Relaxed structures from a DFT study of Zn on In's site in In2O3 (Ia-3); C2-symmetric In site

They can include metastable forms, forms that only their symmetry keeps from distorting, and reference structures, such as a clean host or a free molecule. Many lattices were held, and may come from another functional.

A supercell with the defect (31 In, 48 O and 1 Zn atoms, charge +3, net moment 2 μB), relaxed in r2SCAN:
80
Lattice="0 0 -10.1756 0 10.1756 0 10.1756 0 0" pbc="T T T"
In 7.645 7.301 -10.174
O 6.5 3.752 -9.192
O 8.878 8.834 -9.171
O 3.647 1.288 -9.143
O 1.395 6.611 -9.139
O 9.158 1.453 -8.882
O 0.966 3.75 -8.86
O 3.73 4.099 -8.756
O 8.791 6.038 -8.754
O 6.026 6.553 -8.85
O 3.979 8.762 -8.829
O 6.408 0.968 -8.74
O 1.144 9.708 -8.13
In 5.08 2.557 -7.975
In 10.063 7.52 -7.861
Zn 3.36 0 -7.633
In 7.965 0 -7.632
In 2.213 5.088 -7.632
In 7.242 5.087 -7.632
In 10.063 2.656 -7.403
In 5.08 7.618 -7.288
O 1.147 0.468 -7.137
O 8.791 4.137 -6.51
O 3.73 6.076 -6.508
O 6.408 9.207 -6.523
O 3.978 1.412 -6.436
O 6.025 3.623 -6.413
O 0.966 6.425 -6.404
O 9.158 8.723 -6.382
O 8.879 1.341 -6.093
O 1.395 3.564 -6.125
O 6.501 6.422 -6.071
O 3.646 8.887 -6.123
In 7.645 2.875 -5.09
In 0.002 5.044 -5.059
In 5.105 5.106 -5.071
In 2.539 7.291 -5.088
In 7.606 7.932 -5.054
In 5.099 10.166 -5.062
In 2.6 2.268 -4.998
In 10.103 10.111 -5.007
O 6.537 1.332 -4.147
O 3.688 3.785 -4.098
O 8.757 6.409 -4.105
O 1.43 8.823 -4.086
O 1.005 1.394 -3.851
O 9.217 3.633 -3.761
O 4.117 6.544 -3.759
O 6.45 4.113 -3.668
O 1.351 6.049 -3.663
O 6.065 8.751 -3.74
O 3.777 0.993 -3.649
O 8.829 9.158 -3.598
In 5.131 2.57 -2.875
In 0.016 7.604 -2.86
In 2.237 0 -2.544
In 7.283 0 -2.544
In 2.895 5.088 -2.544
In 7.979 5.088 -2.544
In 0.015 2.571 -2.229
In 5.131 7.606 -2.214
O 8.829 1.018 -1.489
O 1.351 4.126 -1.425
O 6.45 6.063 -1.42
O 3.777 9.183 -1.441
O 6.065 1.424 -1.348
O 4.116 3.633 -1.33
O 9.217 6.544 -1.328
O 1.005 8.781 -1.238
O 1.431 1.352 -1.003
O 8.756 3.767 -0.984
O 3.688 6.39 -0.991
O 6.537 8.844 -0.94
In 10.103 0.065 -0.081
In 2.6 7.907 -0.091
In 5.099 0.009 -0.026
In 7.607 2.243 -0.033
In 2.538 2.884 0
In 0.001 5.131 -0.03
In 5.105 5.069 -0.017

A supercell with the defect (63 In, 96 O and 1 Zn atoms, charge +3, net moment 2 μB), relaxed in r2SCAN:
160
Lattice="-10.1756 -10.1756 0 -10.1756 0 -10.1756 0 -10.1756 -10.1756" pbc="T T T"
O -11.483 -11.524 -19.351
O -14.294 -13.844 -19.011
O -16.615 -16.274 -18.936
O -9.021 -10.646 -18.304
In -13.087 -15.29 -17.809
In -12.402 -10.176 -17.808
In -10.291 -7.532 -17.569
In -15.284 -12.728 -17.476
O -9.023 -9.707 -17.309
O -16.617 -14.32 -16.693
O -13.929 -11.158 -16.696
O -16.363 -18.933 -16.612
O -14.326 -16.735 -16.595
O -11.204 -11.617 -16.571
O -18.958 -16.788 -16.297
O -13.849 -13.938 -16.25
O -11.484 -8.828 -16.265
In -12.714 -17.477 -15.265
In -15.254 -15.253 -15.26
In -17.813 -13.071 -15.26
In -10.176 -5.106 -15.254
In -12.764 -12.411 -15.238
In -10.256 -10.242 -15.196
In -5.073 -10.187 -15.227
In -7.58 -7.916 -15.177
O -13.848 -19.01 -14.294
O -16.671 -16.578 -14.274
O -11.606 -13.932 -14.291
O -8.749 -11.514 -14.322
O -13.806 -8.844 -14.322
O -9.19 -8.777 -14.046
O -11.153 -16.698 -13.924
O -16.235 -13.835 -13.924
O -14.298 -11.592 -13.923
O -11.131 -6.535 -13.932
O -13.915 -16.236 -13.844
O -19.007 -14.309 -13.841
O -8.827 -14.289 -13.835
O -11.538 -11.187 -13.795
O -6.42 -9.193 -13.83
In -15.233 -17.791 -13.04
In -10.171 -12.748 -13.049
In -17.461 -15.264 -12.72
In -12.38 -15.264 -12.72
In -13.068 -10.17 -12.716
In -7.957 -10.196 -12.726
In -2.892 -10.183 -12.723
In -12.373 -5.088 -12.72
In -10.171 -17.781 -12.39
In -15.233 -12.737 -12.4
In -5.079 -12.727 -12.365
In -10.171 -7.632 -12.394
O -11.539 -19.341 -11.643
O -8.827 -16.239 -11.604
O -13.915 -14.293 -11.596
O -16.595 -11.16 -11.61
O -6.413 -11.153 -11.608
O -11.508 -9.198 -11.622
O -8.831 -6.044 -11.599
O -11.154 -13.831 -11.515
O -9.189 -11.599 -11.538
O -4.123 -8.761 -11.517
O -14.284 -8.74 -11.528
O -6.059 -6.519 -11.516
O -11.131 -3.642 -11.508
O -19.365 -11.575 -11.393
O -16.671 -13.951 -11.166
O -8.748 -8.818 -11.211
O -11.595 -6.421 -11.159
O -11.605 -16.597 -11.149
O -6.51 -13.93 -11.148
O -13.848 -11.519 -11.145
O -3.63 -11.509 -11.118
In -17.755 -12.436 -10.264
In -10.256 -20.286 -10.243
In -7.634 -17.474 -10.175
In -10.178 -15.24 -10.194
In -12.715 -13.053 -10.174
In -7.629 -12.381 -10.175
In -15.248 -10.166 -10.212
In -10.172 -10.178 -10.189
In -5.098 -10.173 -10.165
In -12.703 -7.968 -10.181
In -2.589 -7.942 -10.202
In -7.637 -7.282 -10.179
In -10.176 -5.07 -10.186
In -5.078 -5.1 -10.18
In -12.717 -2.887 -10.175
O -8.75 -13.919 -9.201
O -11.601 -11.512 -9.203
O -6.532 -8.82 -9.204
O -13.842 -6.44 -9.208
O -3.673 -6.415 -9.191
O -16.691 -8.893 -9.147
O -8.782 -3.564 -9.143
O -9.213 -16.671 -8.861
O -1.028 -8.735 -8.868
O -14.328 -13.795 -8.845
O -16.365 -11.595 -8.828
O -6.067 -11.598 -8.834
O -8.839 -11.147 -8.76
O -11.139 -8.738 -8.844
O -9.206 -6.448 -8.833
O -11.547 -4.139 -8.758
O -11.535 -14.291 -8.746
O -13.937 -9.217 -8.747
O -3.754 -9.194 -8.744
O -6.442 -6.033 -8.746
In -10.176 -12.727 -7.971
In -15.256 -7.626 -7.988
In -5.108 -7.624 -7.963
In -10.291 -2.644 -7.87
In -7.972 -15.278 -7.647
Zn -16.981 -10.176 -7.632
In -12.365 -10.176 -7.632
In -7.304 -10.176 -7.632
In -7.973 -5.074 -7.617
In -2.912 -5.062 -7.631
In -10.176 -7.626 -7.294
In -5.081 -2.551 -7.277
O -13.938 -11.134 -6.518
O -8.839 -9.205 -6.503
O -11.536 -6.061 -6.517
O -1.371 -6.037 -6.507
O -6.441 -4.078 -6.504
O -9.206 -13.904 -6.431
O -11.139 -11.615 -6.419
O -6.068 -8.755 -6.43
O -4.118 -6.508 -6.429
O -9.214 -3.681 -6.402
O -6.531 -11.533 -6.06
O -11.601 -8.841 -6.061
O -8.751 -6.433 -6.063
O -3.667 -3.735 -6.056
O -6.516 -1.284 -6.118
In -12.704 -12.384 -5.082
In -10.172 -10.175 -5.075
In -5.098 -10.179 -5.1
In -7.629 -7.972 -5.089
In -2.542 -7.289 -5.089
In -10.179 -5.112 -5.069
In -5.084 -5.082 -5.076
In -7.635 -2.878 -5.089
O -8.747 -11.534 -4.053
O -6.51 -6.423 -4.117
O -1.42 -3.756 -4.106
O -6.063 -3.639 -3.753
O -6.413 -9.199 -3.655
O -9.189 -8.753 -3.726
O -3.734 -6.063 -3.662
O -4.109 -1.437 -3.736
O -11.508 -11.155 -3.642
In -10.171 -12.72 -2.87
In -5.079 -7.625 -2.9
In -7.957 -10.156 -2.538
In -7.285 -5.088 -2.544
O -3.734 -4.113 -1.426
O -6.062 -6.538 -1.336
O -8.749 -8.838 -0.942
In -5.085 -5.094 -0.013

A supercell with the defect (31 In, 48 O and 1 Zn atoms, charge +3, net moment 2 μB), relaxed in HSE06:
80
Lattice="0 0 -10.1514 0 10.1514 0 10.1514 0 0" pbc="T T T"
In 7.621 7.28 -10.15
O 6.48 3.743 -9.173
O 3.653 1.282 -9.122
O 1.386 6.6 -9.115
O 8.852 8.812 -9.147
O 9.133 1.451 -8.863
O 0.958 3.745 -8.838
O 6.009 6.531 -8.827
O 3.97 8.735 -8.811
O 6.39 0.964 -8.72
O 3.713 4.083 -8.738
O 8.763 6.02 -8.736
O 1.128 9.698 -8.099
In 5.073 2.559 -7.961
In 10.024 7.49 -7.843
In 2.203 5.075 -7.614
In 7.217 5.074 -7.614
Zn 3.403 10.15 -7.615
In 7.945 10.15 -7.614
In 10.024 2.659 -7.386
In 5.074 7.59 -7.267
O 1.127 0.454 -7.129
O 8.763 4.129 -6.492
O 3.713 6.066 -6.49
O 6.39 9.184 -6.507
O 3.97 1.413 -6.418
O 6.008 3.618 -6.4
O 0.958 6.404 -6.39
O 9.133 8.699 -6.366
O 8.853 1.338 -6.081
O 1.386 3.549 -6.113
O 6.481 6.406 -6.054
O 3.652 8.868 -6.108
In 7.621 2.869 -5.078
In 5.088 5.093 -5.058
In 2.524 7.267 -5.074
In 2.59 2.266 -4.981
In 10.146 5.032 -5.046
In 7.585 7.912 -5.042
In 5.094 10.143 -5.042
In 10.062 10.086 -4.985
O 6.518 1.33 -4.132
O 3.675 3.776 -4.085
O 8.731 6.393 -4.091
O 1.421 8.8 -4.076
O 1.001 1.387 -3.844
O 9.19 3.623 -3.753
O 4.099 6.527 -3.751
O 6.429 4.1 -3.659
O 1.342 6.033 -3.654
O 6.05 8.727 -3.731
O 3.764 0.991 -3.644
O 8.802 9.131 -3.587
In 5.114 2.563 -2.867
In 0.011 7.583 -2.854
In 7.26 -0.001 -2.538
In 2.884 5.074 -2.539
In 7.954 5.074 -2.539
In 2.229 10.15 -2.538
In 0.01 2.566 -2.223
In 5.114 7.586 -2.21
O 8.802 1.018 -1.49
O 1.342 4.115 -1.423
O 6.429 6.049 -1.417
O 3.764 9.158 -1.434
O 6.051 1.421 -1.346
O 4.099 3.622 -1.326
O 9.19 6.527 -1.324
O 1.001 8.762 -1.233
O 1.422 1.349 -1.001
O 8.731 3.757 -0.986
O 3.676 6.373 -0.992
O 6.518 8.819 -0.944
In 10.063 0.063 -0.092
In 2.59 7.883 -0.096
In 5.094 0.006 -0.035
In 7.585 2.238 -0.034
In 2.524 2.882 -0.002
In 5.088 5.056 -0.018
In 10.146 5.117 -0.032

A supercell with the defect (31 In, 48 O and 1 Zn atoms, charge +3, net moment 2 μB), relaxed in PBEsol:
80
Lattice="0 0 -10.1698 0 10.1698 0 10.1698 0 0" pbc="T T T"
In 7.636 7.296 -10.168
O 6.49 3.748 -9.184
O 8.864 8.829 -9.169
O 3.64 1.295 -9.14
O 1.39 6.601 -9.137
O 9.144 1.449 -8.874
O 0.965 3.745 -8.854
O 3.726 4.099 -8.752
O 6.023 6.546 -8.843
O 3.972 8.759 -8.825
O 6.402 0.969 -8.737
O 8.784 6.038 -8.749
O 1.119 9.692 -8.14
In 5.069 2.55 -7.97
In 10.06 7.524 -7.861
Zn 3.318 0.001 -7.626
In 2.206 5.084 -7.628
In 7.235 5.083 -7.627
In 7.957 10.168 -7.628
In 10.062 2.643 -7.395
In 5.069 7.618 -7.285
O 1.142 0.46 -7.136
O 8.785 4.127 -6.507
O 3.726 6.069 -6.503
O 6.402 9.198 -6.516
O 3.973 1.41 -6.429
O 6.021 3.622 -6.411
O 0.965 6.422 -6.403
O 9.144 8.718 -6.382
O 8.87 1.338 -6.088
O 1.391 3.566 -6.12
O 6.492 6.418 -6.071
O 3.64 8.873 -6.115
In 7.636 2.872 -5.088
In -0.001 5.042 -5.059
In 5.1 5.103 -5.07
In 2.537 7.285 -5.085
In 7.598 7.93 -5.053
In 5.087 10.158 -5.064
In 2.599 2.266 -4.995
In 10.101 10.101 -5.014
O 6.527 1.331 -4.142
O 3.688 3.781 -4.092
O 8.752 6.406 -4.103
O 1.423 8.816 -4.08
O 1.003 1.391 -3.85
O 9.207 3.633 -3.759
O 4.111 6.534 -3.755
O 6.445 4.109 -3.67
O 1.348 6.046 -3.665
O 6.06 8.747 -3.737
O 3.772 0.992 -3.645
O 8.821 9.152 -3.602
In 5.126 2.567 -2.874
In 0.012 7.6 -2.86
In 2.228 -0.001 -2.543
In 2.892 5.085 -2.543
In 7.974 5.084 -2.543
In 7.274 10.168 -2.542
In 0.011 2.567 -2.227
In 5.125 7.603 -2.211
O 8.82 1.015 -1.483
O 1.348 4.122 -1.422
O 6.445 6.06 -1.416
O 3.772 9.177 -1.441
O 6.059 1.419 -1.347
O 4.11 3.636 -1.331
O 9.207 6.537 -1.328
O 1.003 8.776 -1.238
O 1.424 1.352 -1.007
O 8.751 3.763 -0.985
O 3.688 6.388 -0.993
O 6.524 8.838 -0.94
In 10.1 0.066 -0.074
In 2.597 7.903 -0.089
In 5.086 0.01 -0.019
In 7.599 2.238 -0.032
In 2.537 2.883 -0.001
In 5.099 5.066 -0.016
In 10.169 5.126 -0.028
